Calculations on Ag2Cu2MgSr (space group P-3m1) with HSE06 yield a V/N of 21 Å3/atom.

With r2SCAN+rVV10, we obtain for Hf3ZrN4 (space group Pmmm) a V/N of 12 Å3/atom.

With LDA, we obtain for CuNiIrBa (space group R3m) a V/N of 20 Å3/atom.

Calculations on Cu3AgNi (space group Imm2) ((001) in-plane biaxial strain of +1.5%) with PBEsol yield a V/N of 12 Å3/atom.

Calculations on Ir2SrGe2 (space group I4/mmm) with optPBE-vdW yield a V/N of 20 Å3/atom.

When InAgCs2Cl6 (Fm-3m) is measured, the volume is 28.68 Å³/atom (213 K, diffraction). With r2SCAN, we obtain for InAgCs2Cl6 double perovskite a V/N of 29 Å3/atom.

Calculations on Rh2Ti2AsP (space group P-4m2) with HSE06 yield a V/N of 16 Å3/atom.

With PBEsol, we obtain for PdCoFe2 (space group C2/m) a V/N of 12 Å3/atom.

Calculations on BeZnTe2 (space group P-4m2) with PET-OMat-S+D3(BJ) (machine-learned potential) yield a V/N of 25 Å3/atom.

Experimentally, HgTe (F-43m) has a volume of 33.85 Å³/atom (diffraction). Calculations on cubic HgTe (space group F-43m) with PET-OMat-S (machine-learned potential) yield a V/N of 37 Å3/atom.

With PBEsol, we obtain for VInCaF6 (space group P312) (-1.5% strain applied along the [0001] axis) a V/N of 17 Å3/atom.

Calculations on Mg2GeSe4 (space group I-42m) with PBEsol yield a V/N of 27 Å3/atom.

Calculations on In2CuAgSe2Te2 (space group C2) with MACE-MPA-0 (machine-learned potential) yield a V/N of 30 Å3/atom.

With PBEsol, we obtain for TaHf2N3 (space group C2/m) a V/N of 11 Å3/atom.

With r2SCAN, we obtain for FrGaO2 (space group I-42d) (-3.6% biaxial strain in the (001) plane) a V/N of 18 Å3/atom.

Calculations on ThK2Br6 (space group P-31m) with PET-OMat-S+D3(BJ) (machine-learned potential) yield a V/N of 39 Å3/atom.

With r2SCAN, we obtain for Hf2TiSiO8 (space group Cmm2) a V/N of 11 Å3/atom.

Calculations on SrLi2SiO4 (space group I-42m) with HSE06 yield a V/N of 11 Å3/atom.

With HSE06, we obtain for ordered GaP0.25Sb0.75 (space group Cm) ((001) in-plane biaxial strain of -1.6%) a V/N of 26 Å3/atom.

Calculations on MgB2S4 (space group I4/m) with PET-OMat-S+D3(BJ) (machine-learned potential) yield a V/N of 16 Å3/atom.

Calculations on Ta2Nb2AsN3 (space group Pmm2) (-0.8% biaxial strain in the (001) plane) with r2SCAN yield a V/N of 12 Å3/atom.

With r2SCAN, we obtain for CdPtW (space group P4/nmm) ((001) in-plane biaxial strain of +1.5%) a V/N of 17 Å3/atom.

Calculations on CdZnAs2P2 (space group P1) with LDA yield a V/N of 21 Å3/atom.

Calculations on Ga2Pd2ScLa (space group P-3m1) with r2SCAN+rVV10 yield a V/N of 20 Å3/atom.